Simulation summary

Within r2SCAN+rVV10, BeGeAs<sub>2</sub>(211) surface [I-42d, No. 122] is found to have a surface energy of 1.16 J/m². Within DFT (r2SCAN), Ba2NbSbO6 [R3] is found to have a high-frequency dielectric constant ε<sub>∞</sub> of 4.66, a lowest zone-centre optical mode frequency of 71 1/cm, a highest Γ-point phonon frequency including LO–TO splitting of 806 1/cm and a mean wavenumber of the polar vibrational modes of 118 1/cm. Sr<sub>4</sub>Sn<sub>2</sub>Se<sub>9</sub> [Pbam, No. 55] was studied in r2SCAN+rVV10, where its cell volume per atom equals 27.7 Å^3/atom. Measurements on Sr4Sn2Se9 (Pbam) find a volume of 27.64 Å³/atom (293 K, diffraction). Within DFT (r2SCAN), the (010) surface of Sr2CeO4 [Pbca] is found to have a surface energy of 0.82 J/m². CaYAlO<sub>4</sub> [I4mm, No. 107] was studied in DFT (r2SCAN), where its B<sub>0</sub> equals 180 GPa. Within r2SCAN+rVV10, ordered In<sub>0.8</sub>Ga<sub>0.2</sub>N [P4<sub>2</sub>/mnm, No. 136] is found to have a computed direct gap E<sub>g</sub>^dir of 0.44 eV. In the lab, In0.8Ga0.2N (alloy, P63mc) shows a band gap of 0.98 eV (film, 10 K, photoluminescence). Within r2SCAN+rVV10, Sb<sub>2</sub>S<sub>5</sub> [P2<sub>1</sub>/c, No. 14] is found to have a cell volume per atom of 25.0 Å^3/atom. Within DFT (r2SCAN), Lu2O3 [Ia-3] (no spin) is found to have a cell volume per atom of 13.9 Å^3/atom. When Lu2O3 (Ia-3) is measured, the volume is 14.04 Å³/atom (diffraction). Within DFT (r2SCAN), LiAlW<sub>2</sub>Si<sub>3</sub>N<sub>8</sub> [Pm, No. 6] is found to have a net magnetization of 0.00 μB per atom. Within hybrid DFT (HSE06), Ca3V2O8 [C2/c] (temperature: 300) is found to have a lattice thermal conductivity along the most conductive direction at 300 K from the Boltzmann transport equation with HSE06 of 1.94 W/(m·K), an average lattice thermal conductivity without isotope scattering at 300 K from the Boltzmann transport equation using HSE06 of 1.76 W/(m·K), a fractional four-phonon scattering rate Γ<sub>4</sub>/Γ<sub>tot</sub> of heat-carrying phonons at 300 K from the HSE06 Boltzmann transport equation (BTE) of 14.4 %, a phonon MFP at 50% of cumulative κ<sub>L</sub> at 300 K from the HSE06 Boltzmann transport equation of 3.4 nm, an a-axis lattice thermal conductivity at 300 K (BTE, HSE06) of 1.66 W/(m·K) and a lattice thermal conductivity along the b axis at 300 K from the Boltzmann transport equation with HSE06 of 1.68 W/(m·K). In experiments on Ca3V2O8 (R3c), the thermal conductivity is 0.014 W/(cm K) (single crystal). Ba<sub>6</sub>CoSc<sub>2</sub>Ta<sub>3</sub>O<sub>18</sub>(0001) surface [P-3m1, No. 164] (treated as non-magnetic) was studied in r2SCAN+rVV10 (remark: may be polar), where its surface energy equals 2.28 J/m². Sc<sub>4</sub>Nb<sub>5</sub>C<sub>4</sub>N<sub>5</sub> [P-3m1, No. 164] was studied in DFT (PBEsol), where its shear modulus G equals 188 GPa and its Young's modulus of elasticity equals 457 GPa. La<sub>3</sub>Ni [Pnma, No. 62] was studied in DFT (PBEsol), where its B<sub>0</sub> equals 38 GPa. Within MPB, on r2SCAN with the gap of HSE06, LiAlP<sub>2</sub>S<sub>6</sub> [R3, No. 146] is found to have a short-wavelength limit of anomalous group-velocity dispersion in a waveguide of 601 nm. stannite Cu2ZnGeS4 (temperature: 300) was studied in hybrid DFT (HSE06), where its lattice part of the thermal conductivity parallel to c at 300 K (Boltzmann transport theory, HSE06 hybrid DFT) equals 7.40 W/(m·K). Within hybrid DFT (HSE06), ordered Mg<sub>0.5</sub>Zn<sub>0.5</sub>S [Pmc2<sub>1</sub>, No. 26] is found to have a cell volume per atom of 21.4 Å^3/atom.